First-principles data

Q: What does GGA-PBEsol give for Pb2SnSTe2 (#139) (at 4.5 GPa)?
A: The volume per atom is 28 Å3/atom.

Q: What does GGA-PBEsol give for CoNi4Ru2Al4 (#156)?
A: The volume per atom is 13 Å3/atom.

Task: estimate the PET-OMat-S+D3(BJ) (machine-learned potential) result for C6H6N4O2 (#2) (at 2 GPa).
Answer: volume per atom 8 Å3/atom
Experiment gives C6H6N4O2 (P-1) at ambient pressure a volume of 9.31 Å³/atom (153 K, diffraction).

Task: estimate the DFT-LDA result for CsBiF4 (#5) (remark: doubtful).
Answer: volume per atom 19 Å3/atom

Task: estimate the MACE-MPA-0 (machine-learned potential) result for TiMnCrO6 (P312) (remark: not the ground state).
Answer: volume per atom 10 Å3/atom

Task: estimate the rev-vdW-DF2 result for CH2As4 (#1).
Answer: volume per atom 19 Å3/atom

Q: What does TPSSh give for CsKH2I4 (#97)?
A: The volume per atom is 42 Å3/atom.

Task: estimate the rigid-ion Morse (force field) result for ilmenite-type ZnSiO3 (#148).
Answer: volume per atom 9 Å3/atom
In the lab, ZnSiO3 (C2/c) shows a volume of 11.05 Å³/atom (diffraction).